Computed values

InTe in P-6m2; PBE+D3(BJ); volume per atom: 35.2 A^3/atom [experiment: InTe (Fm-3m): volume = 29.22 Å³/atom (diffraction)]
cubic NaTaO$_3$; r²SCAN; volume per atom: 12.3 A^3/atom [experiment: volume = 12.15 Å³/atom (diffraction)]
Li$_2$TlIn in F-43m; AM05; volume per atom: 20.3 A^3/atom
FeMo$_2$ in P-3m1, P-3m1 ordered phase, 67% dissimilar pairs; EAM (force field); volume per atom: 14.4 A^3/atom
Pb$_3$C$_2$Ge in P3m1; PET-OMAD-S (machine-learned potential); volume per atom: 22.2 A^3/atom
InScAl$_2$N$_4$ in P3m1, -1% (10-10) biaxial strain; r²SCAN; volume per atom: 12.5 A^3/atom
B2NP in Pmm2; PBE+D3(BJ); volume per atom: 12.0 A^3/atom
TiSe$_2$ in P4$_2$/nmc, under 4 GPa; GGA-PBEsol; volume per atom: 19.8 A^3/atom [experiment: TiSe2 (P-3m1) at ambient pressure: volume = 21.80 Å³/atom (diffraction)]
CuS in P42/mmc, +1.5% uniaxial strain along [110]; GGA-PBEsol; volume per atom: 17.6 A^3/atom [experiment: unstrained CuS (P63/mmc): volume = 16.97 Å³/atom (diffraction)]
Ag6ZnSn in Pmm2, at 2.5 GPa; r²SCAN; volume per atom: 17.3 A^3/atom
Mg$_8$S$_4$Te$_3$Se in P3m1; GGA-PBE; volume per atom: 27.4 A^3/atom
cubic perovskite BaMoO$_3$, -2% (110) biaxial strain; MACE-MPA-0 (machine-learned potential); volume per atom: 14.0 A^3/atom
Ta₂ScLaO₈ in Cm, +1.5% [001] uniaxial strain; GGA-PBEsol; volume per atom: 13.4 A^3/atom
Ru$_5$Si$_3$ in Pbam, -1.2% [001] uniaxial strain; LDA; volume per atom: 12.6 A^3/atom
CuAl in Pm-3m; EAM (force field); volume per atom: 14.0 A^3/atom [experiment: CuAl (C2/m): volume = 14.03 Å³/atom (diffraction)]
Pr$_4$NiCd in F-43m; GGA-PBE; volume per atom: 28.9 A^3/atom
hexagonal WO3 in P6/mmm, at 15 GPa; SevenNet-0 (machine-learned potential); volume per atom: 14.5 A^3/atom [experiment: WO3 (P6/mmm) at ambient pressure: volume = 14.99 Å³/atom (diffraction)]
Y$_2$Si$_3$As$_4$O$_3$ in P-42$_1$m; GGA-PBE; volume per atom: 20.2 A^3/atom
Os3Ga in Fm-3m; PET-OMat-S (machine-learned potential); volume per atom: 14.6 A^3/atom
MgZn$_2$O$_3$ in Imm2; GGA-PBE; volume per atom: 12.3 A^3/atom
Li$_2$TaNbO$_6$ in R-3, +1% (0001) biaxial strain; PET-MAD-S 1.6 (machine-learned potential); volume per atom: 10.7 A^3/atom
RhCuAl4 in P4/mmm; MACE-MPA-0 (machine-learned potential); volume per atom: 16.6 A^3/atom
L21 Ru$_2$FeSi; GGA-PBEsol; volume per atom: 12.4 A^3/atom
GeSiC$_2$ in P3m1; PET-MAD-S 1.6 (machine-learned potential); volume per atom: 11.1 A^3/atom